rhombohedral Ge3 In4 O14 Si1 in R-3m, #166 by r2SCAN+D3(BJ)-ATM => CBM effective mass 0.25 m_e
monoclinic Ba2 Nb2 O7 in C2/m, #12, under 4 GPa by r²SCAN => lowest optical-branch frequency at the BZ center (negative for an imaginary mode) -49.25 cm⁻¹
monoclinic Mo1 O2 S2 Tl2 in C2/c, #15 by HSE => theoretical band gap 3.0 eV
w-BN, strained +2.25% in shear between [1-100] and [11-20] by non-SCC DFTB (tight binding) => lowest optical-branch frequency at the BZ center (negative for an imaginary mode) 461.3 cm⁻¹
TaMn3Ge2C2 in P3m1 by SevenNet-l3i5 (machine-learned potential) => formation energy -0.2 eV/atom
trigonal Cu1 S1 Sc1 Se1 in P3m1, #156, at the lattice parameters of LuCuSSe by HSE => theoretical band gap 1.9 eV
triclinic Br3 I1 N1 V1 in P-1, #2 by r2SCAN+D3(BJ) (remark: doubtful: it relaxed to a cell whose proportions differ from the given one's by over 8%) => static dielectric constant ε0 7
KLaO2 in R-3m by PET-MAD-S 1.6 (machine-learned potential) => mean κ_lat (T = 300 K) 4.801 W/(m K), phonon thermal conductivity perpendicular to the c-axis at room temperature 6.020 W/(m K), c-axis lattice thermal conductivity at room temperature 2.362 W/(m K), mean κ_lat of the monoisotopic crystal at room temperature 4.816 W/(m K)
trigonal Ba3 O9 Pb1 Sn1 Zr1 in P3m1, #156 by LDA (remark: doubtful) => mh* (harmonic average over directions) 1.121 m_e
trigonal C1 Ge2 Pb2 Si1 in P3m1, #156 by rev-vdW-DF2 => theoretical band gap 0.0 eV
NiPdSi4 in P4/mmm by LDA => mean atomic volume 14 Å³/atom
triclinic Br1 Cu1 I5 Na2 Y1 in P1, #1 by PET-OMat-S (machine-learned potential) => formation energy -1.3 eV/atom
monoclinic K3 Rh3 Se5 Te1 in Cm, #8 by GGA-PBEsol => bulk modulus K 54 GPa
monoclinic Au9 Ni2 Pt1 in C2/m, #12 by GGA-PBEsol => volumetric mass density 18.21 g/cm3, mean distance to the closest neighbouring atom 2.727 Å, lattice parameter a 4.907 Å, lattice constant b 8.499 Å, lattice constant c 9.260 Å, lattice angle β of the conventional cell 100.1 degrees
orthorhombic Co3 Cr2 Ta6 V1 in Immm, #71 by SevenNet-l3i5 (machine-learned potential) (remark: without LO-TO splitting) => highest optical phonon frequency at Γ 226 cm⁻¹
hexagonal Ag1 Al2 Au1 Ti2 in P-6m2, #187 by PET-OMAD-S (machine-learned potential) => bulk modulus K 125 GPa
trigonal Al3 Ga1 P3 Sb1 in P3m1, #156 by HSE => bulk modulus K 78 GPa
tetragonal Ba1 O3 Zr1 in I4/mcm, #140, strained +3% in shear between [110] and [001] by GGA-PBEsol => theoretical Eg^dir 3.198 eV [observed: unstrained Ba1 O3 Zr1 (cubic perovskite, Pm-3m): smallest direct gap 4.89 eV (UV-visible transmittance)]
In3Ga5Se5S3 in P3m1 by LDA => mh* (harmonic average over directions) 0.247 m_e
Ca2PtGaO6 in R-3, at 8 GPa by MACE-MPA-0 (machine-learned potential) (remark: without LO-TO splitting) => highest optical phonon frequency at Γ 704 cm⁻¹
In4AlBi2Sb3 in P1 by r²SCAN => theoretical band gap 0.0 eV
Au3Ag2 in C2/m by SevenNet-l3i5 (machine-learned potential) => bulk modulus K 117 GPa
D022 VPd3 by AM05+SOC => mean density of states in a window of roughly ±0.2 eV centred on EF 0.871 states/eV per atom, maximum spin magnetic moment on a single atom 0.423 μ_B, maximum absolute site-resolved orbital moment m_orb 0.007 μ_B
Ir2Rh in Immm by HSE => mean atomic volume 14 Å³/atom